When TaMoS2Se2 (space group P3m1, trigonal) is calculated with PBE+D3(BJ), the E_f is -0.9 eV/atom. As measured, Ta2O5 (Pmmm) has a volume of 12.73 Å³/atom (diffraction). We ran DFT (r2SCAN) on Ta2O5 (space group I4/mmm) and found that its V/N is 19 Å3/atom. When Mg4SnSiO8 (space group P3m1) is calculated with rigid-ion Morse (force field), the elastic tensor component C11 is 107.8 GPa, the elastic tensor component C12 is 92.37 GPa, the elastic tensor component C13 is 61.80 GPa, the elastic tensor component C33 is 263.3 GPa and the elastic tensor component C44 is 20.90 GPa. When digallium pentatelluride (space group I4/m, tetragonal) is calculated with DFT (PBEsol) (remark: without LO-TO splitting), the highest optical phonon frequency at Γ is 227 cm-1. When a 2D form of titanium dibromide (uniaxial ε = -1.2% along the shortest lattice translation) is calculated with DFT (r2SCAN), the lateral strain ε_lat (in-plane) is 0.228 %. We ran PET-MAD-S 1.6 (machine-learned potential) on WNbC2 (space group P-6m2, hexagonal) and found that its V/N is 13 Å3/atom. When NiPd2PtSi4 (space group Pm, monoclinic) is calculated with MACE-MPA-0 (machine-learned potential) (remark: without LO-TO splitting), the highest optical phonon frequency at Γ is 374 cm-1. When Ti2HfBa3O9 (space group P4/mmm, tetragonal) is calculated with optB88-vdW, the calculated electronic band gap is 1.7 eV. When NbHfCo4Si4 (space group Cmmm, orthorhombic) (+0.8% isotropic strain within the (010) plane) is calculated with DFT (PBE), the longest Hf–X distance (X = first-shell neighbor) is 3.048 Å and the relative change in the (010) interplanar spacing is -0.606 %. When MnCr2O4 (space group F-43m) (+2% biaxial strain in the (001) plane) is calculated with SevenNet-0 (machine-learned potential), the E_strain is 2.714 meV per atom and the mean biaxial stress (tension positive) is 1.895 GPa. When NiHfSi2 (space group Pmn2_1, orthorhombic) (+1.5% isotropic strain within the (001) plane) is calculated with DFT (PBEsol), the mean density of states in a window of roughly ±0.2 eV centred on EF is 0.295 states/eV per atom, the E_strain is 5.968 meV per atom and the mean biaxial stress (tension positive) is 4.472 GPa. In the lab, Zr (P63/mmc) shows a volume of 23.28 Å³/atom (diffraction). We ran DFT (LDA) on α-zirconium and found that its V/N is 22 Å3/atom. When a 2D form of SnSSe (uniaxially strained in-plane by +0.75%, normal to a shortest lattice vector) is calculated with PBEsol+D3(BJ) (remark: doubtful), the CBM depth below vacuum is 5.5 eV. We ran PBE+U on CuNiAs2O7 (space group P21) and found that its E_f is -1.4 eV/atom. We ran DFT (r2SCAN) on Cd3MnTe4 (space group Pmm2) and found that its CBM effective mass is 0.15 m0. We ran DFT (PBE) on MoCuLi2NaSe4 (space group P-42m, tetragonal) (remark: not the ground state) and found that its density ρ is 3.672 g/cc, its mean distance to the closest neighbouring atom is 2.538 Å, its a-axis length is 6.301 Å, its unit-cell parameter c is 5.835 Å and its average distance from the Mo site to its 4 nearest neighbors is 2.432 Å. We ran DFT (r2SCAN) on Ge2SnZrO6 (space group Fm-3m, cubic) and found that its E_f is -1.6 eV/atom. We ran rVV10 on Sn5CdS6 (space group Pm, monoclinic) (+1.5% isotropic strain within the (010) plane) and found that its V/N is 26 Å3/atom. When NiRb2CsF5 (space group P4/mbm, tetragonal) is calculated with PBE+U, the a-axis length is 7.646 Å and the unit-cell parameter c is 6.480 Å. When ZrHfCN (space group R3m, rhombohedral) (-2.4% isotropic strain within the (0001) plane) is calculated with DFT (PBE), the mean density of states in a window of roughly ±0.2 eV centred on EF is 0.245 states/eV per atom and the average Fermi velocity is 8.468 10⁵ m/s. We ran PET-MAD-S 1.6 (machine-learned potential) on CsGeClI2 (space group P4/mmm, tetragonal) and found that its V/N is 38 Å3/atom. When GaCuSiO4 (space group Cc, monoclinic) (+3% isotropic strain within the (001) plane) is calculated with DFT (PBE) (remark: doubtful), the harmonic mean of the directional hole effective masses is 2.853 m0. When InCu2ScO4 (space group C2/m, monoclinic) is calculated with DFT (LDA), the V/N is 13 Å3/atom. When tin(IV) sulfide (space group Fd-3m, cubic) (+0.8% [111] uniaxial strain) is calculated with DFT (PBE), the CBM effective mass is 0.41 m0. When PbTiNi4O8 (space group F-43m, cubic) is calculated with MACE-MPA-0 (machine-learned potential) (remark: not the ground state), the V/N is 11 Å3/atom. We ran DFT (PBEsol) on WTiLi2O6 (space group R3, rhombohedral) and found that its minimum optical phonon frequency ω_min at the Γ point (imaginary modes negative) is 174.8 cm-1, its average high-frequency dielectric constant is 4.701, its static refractive index n(0) averaged over directions is 2.168 and its birefringence (ne − no) is -0.451. We ran DFT (PBEsol) on Sn2Si3 (space group Imm2) (+0.5% biaxial strain in the (100) plane) and found that its longest Si–X distance (X = first-shell neighbor) is 2.608 Å and its relative change in the (100) interplanar spacing is -0.319 %. We ran RPBE on Ba3C (space group P6_3/mcm, hexagonal) (-1% isotropic strain within the (0001) plane) and found that its mean density of states in a window of roughly ±0.2 eV centred on EF is 0.713 states/eV per atom, its E_strain is 0.879 meV per atom and its mean biaxial stress (tension positive) is -0.329 GPa. When CrSbO3 (space group R3c, rhombohedral) is calculated with DFT (r2SCAN), the largest local magnetic moment (spin contribution) is 2.870 Bohr magnetons. We ran DFT (PBEsol) on SnHfGeSiSe8 (space group P2, monoclinic) and found that its mean density of states in a window of roughly ±0.4 eV centred on EF is 0.367 states/eV per atom. We ran DFT (PBEsol) on HfGeSi4O12 (space group C2, monoclinic) (pressurized to 3 GPa) and found that its relative volume change is -9.381 %. When TaSi3C4 (space group P3m1, trigonal) (ε = +1.6% along [0001], all other strain components zero) is calculated with DFT (r2SCAN), the mean density of states in a window of roughly ±0.2 eV centred on EF is 0.304 states/eV per atom.